First-principles data

diamond-cubic Ge (Fd-3m); PBE; mean atomic volume 23.9 Å3/atom [measured: volume 22.64 Å³/atom (298 K, diffraction)]
monoclinic ordered NbAs<sub>1.5</sub>P<sub>0.5</sub> (C2/m, #12); PBE; mean atomic volume 17.8 Å3/atom
TaWSi4 (Cmmm); r2SCAN; mean atomic volume 13.9 Å3/atom
monoclinic ordered Zr<sub>0.5</sub>Ti<sub>0.5</sub>O<sub>2</sub> (P2<sub>1</sub>/m, #11); PBEsol; mean atomic volume 11.3 Å3/atom
trigonal AuCuSn<sub>2</sub> (P-3m1, #164); PBEsol; mean atomic volume 20.3 Å3/atom
cubic Al<sub>4</sub>As<sub>3</sub>N (Pm-3m, #221); LDA; mean atomic volume 15.7 Å3/atom
orthorhombic Zr<sub>2</sub>VW<sub>3</sub>Si<sub>3</sub> (Amm2, #38); r2SCAN; mean atomic volume 15.9 Å3/atom
orthorhombic ordered Rb<sub>0.5</sub>Na<sub>0.5</sub>LiO (Pmn2<sub>1</sub>, #31); SevenNet-0 (machine-learned potential); mean atomic volume 17.0 Å3/atom
B6As (R-3m); PBEsol+D3(BJ); mean atomic volume 9.0 Å3/atom
orthorhombic GeAsSe (Pnna, #52); r²SCAN+D3(BJ); mean atomic volume 25.5 Å3/atom [measured: volume 24.94 Å³/atom (diffraction)]
monoclinic ordered Sb<sub>2</sub>Se<sub>0.5</sub>Te<sub>2.5</sub> (C2/m, #12); PBEsol; mean atomic volume 30.6 Å3/atom
YIn2Ga9N12 (P1); GFN1-xTB (tight binding); mean atomic volume 13.4 Å3/atom